- CoPd3Ni2 [No. 38]: DFT (PBE) average DOS within approximately ±0.2 eV of the Fermi level 1.536 states/eV per atom, spin polarization P close to the Fermi level -80.67 %, maximum local spin moment 2.032 Bohr magnetons
- TeMo3O12 [No. 6]: rev-vdW-DF2 average of the 5 shortest interatomic distances from the Te site 1.947 Å
- Sn2GeSiO8 [No. 47], -1.6% [100] uniaxial strain: HSE06@PBE computed E_gap 2.9 eV
- melilite-type Sr2MgSi2O7 [P-421m], on the lattice of Sr2MgGe2O7: LAK computed direct gap Eg,dir 5.116 eV
- ZnSO4 [No. 82]: DFT (PBEsol) computed E_gap 4.6 eV
- Zn2SSe [P3m1], at 1 GPa: DFT (PBEsol) unit-cell parameter a 3.863 Å, c-axis length 6.353 Å, theoretical density 4.891 g/cc, average nearest-neighbor distance 2.341 Å, minimum distance from Zn to its nearest neighbors 2.310 Å, longest Zn–neighbour distance in the first coordination sphere 2.434 Å
- GaAlNP [Pmc21]: SevenNet-l3i5 (machine-learned potential) Hill-averaged shear modulus GH 34.45 GPa, Young's modulus (Voigt–Reuss–Hill average) 89.72 GPa
- Ti4N4Cl3Br, sheet: HSE06 hybrid DFT computed direct gap Eg,dir 1.534 eV
- ordered Ge0.125Si0.875 [No. 146], -1% (0001) biaxial strain: GFN1-xTB (tight binding) average DOS within approximately ±0.2 eV of the Fermi level 0.131 states/eV per atom, energy relative to the unstrained structure 1.891 meV/atom, mean in-plane stress (negative in compression) -1.395 GPa
- Rb4HgP2 [No. 166]: rev-vdW-DF2 electron effective mass m* 0.26 m0
- CsCl-type TlBr [Pm-3m]: SCAN average volume per atom 31 A^3/atom; vs expt.: volume = 31.52 Å³/atom (diffraction)
- NaMnTlO3 [No. 70]: PBE+U formation enthalpy -1.6 eV/atom